Simulation summary

r²SCANh gives Zn15SnGe16As8P24 in P1, #1 a calculated band gap with spin-orbit coupling of 0.69 eV, a density of 4.52 g/cm³ and an energy above competing phases of 40 meV/atom.
hybrid DFT (HSE06) gives Ba16Hf3Ti12GeO48 in I4mm a calculated band gap with spin-orbit coupling of 3.64 eV, a density of 6.59 g/cm³ and an energy above competing phases of 19 meV/atom.
r²SCANh gives PbMg15Se8S8 in Fmm2 a calculated band gap with spin-orbit coupling of 2.66 eV, a density of 3.03 g/cm³ and an energy above competing phases of 59 meV/atom.
r²SCANh predicts that Mg16W7TeO40 in Fmm2, #42 has a calculated band gap with spin-orbit coupling of 3.79 eV, a density of 5.33 g/cm³ and an energy above competing phases of 78 meV/atom.
hybrid DFT (HSE06) predicts that Gd7YGa8O24 in Cm, #8 has a calculated band gap with spin-orbit coupling of 5.72 eV.
hybrid DFT (HSE06) predicts that Ba12La7LuTi8Nb8O60 in P3m1, #156 has a calculated band gap with spin-orbit coupling of 4.05 eV.
hybrid DFT (HSE06) predicts that diindium trisulfide (In2S3) in I41/amd, #141 has a calculated band gap with spin-orbit coupling of 1.90 eV and an energy above competing phases of -40 meV/atom. When it is measured, the band gap is 2.12 eV (powder, optical characterisation).
hybrid DFT (HSE06) predicts that Ga8AsP7Se32 in I222, #23 has a calculated band gap with spin-orbit coupling of 2.04 eV.
r²SCANh gives Zn8In8Al7BO32 in Fmm2, #42 a calculated band gap with spin-orbit coupling of 3.16 eV, a density of 5.69 g/cm³ and an energy above competing phases of 106 meV/atom.
r²SCANh gives Cu16Cd7SnSi8Se24S8 in Cm a calculated band gap with spin-orbit coupling of 1.63 eV, a density of 5.16 g/cm³ and an energy above competing phases of 17 meV/atom.
r²SCANh gives Ag8Cd4Si4SeS15 in Cm, #8 a calculated band gap with spin-orbit coupling of 1.94 eV, a density of 4.59 g/cm³ and an energy above competing phases of 18 meV/atom.
r²SCANh gives Ag4In3(AsSe6O24)(SeO4)2 in C2/m, #12 a calculated band gap with spin-orbit coupling of 2.81 eV, a density of 4.75 g/cm³ and an energy above competing phases of 46 meV/atom.
B3LYP gives Ga3Al8BiP12 in P1, #1 a calculated band gap with spin-orbit coupling of 1.32 eV, a density of 3.17 g/cm³ and an energy above competing phases of 76 meV/atom.
B3LYP predicts that Pb8HfTi15O48 in Cm has a calculated band gap with spin-orbit coupling of 2.49 eV, a density of 6.18 g/cm³ and an energy above competing phases of 60 meV/atom.
r²SCANh predicts that LuBi3Ta12O36 in Cm, #8 has a calculated band gap with spin-orbit coupling of 4.08 eV, a density of 8.96 g/cm³ and an energy above competing phases of 16 meV/atom.
hybrid DFT (HSE06) predicts that InGa7N8 in Cm has a calculated band gap with spin-orbit coupling of 2.66 eV.